Calculated properties

NbMoC2 [Pmm2], +0.5% biaxial strain in the (001) plane by r2SCAN meta-GGA → density of electronic states g(E) within roughly 0.2 eV on either side of the Fermi level 0.615 states/eV per atom, Fermi-surface average of vF 3.703 10⁵ m/s, ΔE vs. the undeformed cell 1.209 meV per atom, average in-plane stress (tensile positive) 3.377 GPa
HfSnSe₄ [P4/mmm, #123], 1 GPa by DFT-LDA → density of electronic states g(E) within roughly 0.2 eV on either side of the Fermi level 0.600 states/eV per atom
SnPt₂Te₆ [P3̄m1, #164], -2.4% uniaxial deformation along [0001] by DFT-LDA → density of electronic states g(E) within roughly 0.2 eV on either side of the Fermi level 0.447 states/eV per atom
ZnAl [Cmmm] by DFT (PBE) → density of electronic states g(E) within roughly 0.2 eV on either side of the Fermi level 0.367 states/eV per atom, Fermi-surface average of vF 13.44 10⁵ m/s
Si₇C [P4̄3m, #215], under biaxial strain of +1.6% in the (111) plane, other dimensions fixed by PW91 → density of electronic states g(E) within roughly 0.2 eV on either side of the Fermi level 0.048 states/eV per atom
Ag₂Cu₃NiSn₂ [R3m, #160] by DFT (PBE) → density of electronic states g(E) within roughly 0.2 eV on either side of the Fermi level 0.345 states/eV per atom
CoNi₃Ge₂Si₂ [P4mm, #99], +1.6% uniaxial deformation along [001] by PBE+rVV10L → density of electronic states g(E) within roughly 0.2 eV on either side of the Fermi level 0.220 states/eV per atom
LiLaCdSb2 [Pmmm] by DFT (PBEsol) → density of electronic states g(E) within roughly 0.2 eV on either side of the Fermi level 0.370 states/eV per atom, shear modulus (VRH average) 26.89 GPa, Young's modulus (Voigt–Reuss–Hill average) 68.96 GPa, ν_VRH 0.282, polycrystalline P-wave velocity 3.665 km s⁻¹, transverse elastic wave velocity in the polycrystal 2.018 km s⁻¹
TaCrMoC₃ [P3m1, #156], -2% (0001) biaxial strain by r2SCAN meta-GGA → density of electronic states g(E) within roughly 0.2 eV on either side of the Fermi level 0.444 states/eV per atom, spin polarization ratio near the Fermi energy 13.34 %, largest single-site spin moment (m_max) 1.975 μ_B
TiHfCN [R3m, #160], +3% uniaxial deformation along [0001] by DFT (PBE) → density of electronic states g(E) within roughly 0.2 eV on either side of the Fermi level 0.305 states/eV per atom, Fermi-surface average of vF 6.618 10⁵ m/s, ΔE vs. the undeformed cell 13.03 meV per atom, uniaxial tensile stress (negative in compression) 12.57 GPa
Sb2S2Te [I4/mmm], at 4.5 GPa by DFT (PBE) (remark: doubtful) → density of electronic states g(E) within roughly 0.2 eV on either side of the Fermi level 0.117 states/eV per atom
BaTi₂SnS₆ [P4/mmm, #123] by r2SCAN meta-GGA (remark: doubtful) → density of electronic states g(E) within roughly 0.2 eV on either side of the Fermi level 0.186 states/eV per atom
Y₂In [P6₃/mmc, #194] by r2SCAN meta-GGA → density of electronic states g(E) within roughly 0.2 eV on either side of the Fermi level 1.181 states/eV per atom
GeSb₂Se₄ [R3̄m, #166], [112̄0], [0001] shear strain component = +1.12% by DFT-LDA (remark: doubtful) → density of electronic states g(E) within roughly 0.2 eV on either side of the Fermi level 0.297 states/eV per atom
Ca3SrS [Pm-3m] by WC (remark: doubtful) → density of electronic states g(E) within roughly 0.2 eV on either side of the Fermi level 0.642 states/eV per atom
TiNbCo₄Al₂ [P4̄m2, #115], -0.5% (001) biaxial strain by DFT (PBEsol) (remark: doubtful: the average over energy may be far from the value at the Fermi level itself, and can even change the other way) → density of electronic states g(E) within roughly 0.2 eV on either side of the Fermi level 0.890 states/eV per atom
La₂ScTiO₆ [P4/mmm, #123] by DFT (PBEsol) (remark: doubtful) → density of electronic states g(E) within roughly 0.2 eV on either side of the Fermi level 0.410 states/eV per atom, spin polarization ratio near the Fermi energy 4.70 %, largest single-site spin moment (m_max) 0.047 μ_B
Nb₃V₃SnGe [Pmm2, #25], -2.4% uniaxial deformation along [010] by DFT (PBE) → density of electronic states g(E) within roughly 0.2 eV on either side of the Fermi level 1.315 states/eV per atom, ΔE vs. the undeformed cell 5.148 meV per atom, uniaxial tensile stress (negative in compression) -4.538 GPa
A15 V₃Ga [Pm3̄n, #223], ferromagnetic (111) planes stacked antiferromagnetically by DFT (PBEsol) → density of electronic states g(E) within roughly 0.2 eV on either side of the Fermi level 1.855 states/eV per atom, largest single-site spin moment (m_max) 0.000 μ_B, total energy referenced to the ferromagnetically initialised calculation 0.00 meV per V atom
IrAsI, ultrathin sheet, both in-plane lattice constants changed by +1.5% by DFT (PBE) → density of electronic states g(E) within roughly 0.2 eV on either side of the Fermi level 0.804 states/eV per atom
AuSbS₂ [R3m, #160] by DFT (PBEsol) → density of electronic states g(E) within roughly 0.2 eV on either side of the Fermi level 0.207 states/eV per atom, Fermi-surface average of vF 4.424 10⁵ m/s
beta-Co by DFT-LDA → density of electronic states g(E) within roughly 0.2 eV on either side of the Fermi level 1.100 states/eV per atom, Fermi-surface average of vF 3.942 10⁵ m/s, spin polarization ratio near the Fermi energy -73.48 %, shear modulus (VRH average) 119.6 GPa, Young's modulus (Voigt–Reuss–Hill average) 310.9 GPa, elastic stiffness coefficient c11 354.6 GPa [lab value: Young's modulus = 199.7 GPa (β (fcc), 298 K), C11 = 225 GPa (298 K); Co (P63/mmc): shear modulus = 76.5 GPa]
rock-salt ErSb [Fm-3m], +2% biaxial strain in the (111) plane, other dimensions held by DFT-LDA → density of electronic states g(E) within roughly 0.2 eV on either side of the Fermi level 8.454 states/eV per atom, Fermi-surface average of vF 0.425 10⁵ m/s, spin polarization ratio near the Fermi energy -94.26 %, largest single-site spin moment (m_max) 2.508 μ_B [lab value: unstrained ErSb (Fm-3m): ordered moment = 7 μB (for Er)]
AuTlO₂ [R3̄m, #166] by DFT (PBEsol) → density of electronic states g(E) within roughly 0.2 eV on either side of the Fermi level 0.322 states/eV per atom, Fermi-surface average of vF 3.449 10⁵ m/s